Relaxed structures from a DFT study of BAs (F-43m) with C on 3.12% of the B sites (1.1×10²¹ cm⁻³); periodic array of neutral dopants, at the undoped r2SCAN lattice

They can include metastable forms, forms that only their symmetry keeps from distorting, and reference structures, such as a clean host or a free molecule. Many lattices were held, and may come from another functional.

A doped cell (32 As, 31 B and 1 C atoms), relaxed in r2SCAN on the undoped crystal's lattice:
64
Lattice="9.5689 0 0 0 9.5689 0 0 0 9.5689" pbc="T T T"
C 0 0 0
B 4.784 0 0
B 7.185 2.384 0.01
B 0 4.784 0
B 4.784 4.784 0
B 2.384 7.185 0.01
As 1.195 1.195 1.195
As 5.979 1.198 1.198
As 3.583 3.583 1.198
As 8.371 3.59 1.198
As 1.198 5.979 1.198
As 5.986 5.986 1.198
As 3.59 8.371 1.198
As 8.374 8.374 1.195
B 7.185 0.01 2.384
B 4.782 2.392 2.392
B 9.559 2.384 2.384
B 2.392 4.782 2.392
B 7.177 4.787 2.392
B 0.01 7.185 2.384
B 4.787 7.177 2.392
B 2.384 9.559 2.384
As 3.583 1.198 3.583
As 8.371 1.198 3.59
As 1.198 3.583 3.583
As 5.98 3.589 3.589
As 3.589 5.98 3.589
As 8.371 5.986 3.583
As 1.198 8.371 3.59
As 5.986 8.371 3.583
B 0 0 4.784
B 4.784 0 4.784
B 2.392 2.392 4.782
B 7.177 2.392 4.787
B 0 4.784 4.784
B 4.784 4.784 4.784
B 2.392 7.177 4.787
B 7.177 7.177 4.782
As 1.198 1.198 5.979
As 5.986 1.198 5.986
As 3.589 3.589 5.98
As 8.371 3.583 5.986
As 1.198 5.986 5.986
As 5.98 5.98 5.98
As 3.583 8.371 5.986
As 8.371 8.371 5.979
B 2.384 0.01 7.185
B 0.01 2.384 7.185
B 4.787 2.392 7.177
B 2.392 4.787 7.177
B 7.177 4.782 7.177
B 4.782 7.177 7.177
B 9.559 7.185 7.185
B 7.185 9.559 7.185
As 3.59 1.198 8.371
As 8.374 1.195 8.374
As 1.198 3.59 8.371
As 5.986 3.583 8.371
As 3.583 5.986 8.371
As 8.371 5.979 8.371
As 1.195 8.374 8.374
As 5.979 8.371 8.371
B 2.384 2.384 9.559
B 7.185 7.185 9.559
